Simulation summary

formula & space group & system & theory & remark & result & experiment \\
\hline
chalcopyrite ZnSiAs2 & I-42d & - & HSE06@PBE & - & calculated band gap 1.75 eV & band gap 1.7 eV \\
GeSb2S4 & I-4m2, No. 119 & - & DFT-PBE & - & density 4.502 g cm⁻³; mean nearest-neighbour (NN) spacing 2.715 angstrom; lattice constant a 5.490 angstrom; unit cell dimension c 10.88 angstrom; mean radius of the first coordination shell around the sulfur site 2.736 angstrom & - \\
K4PBr & R-3m, No. 166 & - & DFT-r2SCAN & doubtful: so small a gap may close between the k-points & calculated band gap 0.09 eV & - \\
AlSc2YN4 & I-4m2, No. 119 & - & DFT-PBEsol & - & directional harmonic mean hole mass ⟨1/m_h*⟩⁻¹ 0.317 m₀ & - \\
ZrFeH2 & Cmmm & - & DFT-PBEsol & - & total magnetic moment per atom 0.10 μ_B/atom & - \\
Mo2Sr3O9 & R-3c, No. 167 & at 6 GPa & DFT (LDA) & - & volumetric change -5.016 % & - \\
Al2GaBSb4 & P3m1, No. 156 & - & DFT-PBE & - & DOS within ~0.2 eV of E_F 0.050 states/eV per atom & - \\
ZnPb2Te3 & I4/mmm, No. 139 & - & PET-MAD-S 1.6 (machine-learned potential) & - & minimum optical phonon frequency ω_min at the Γ point (imaginary modes negative) -108.2 cm^-1 & - \\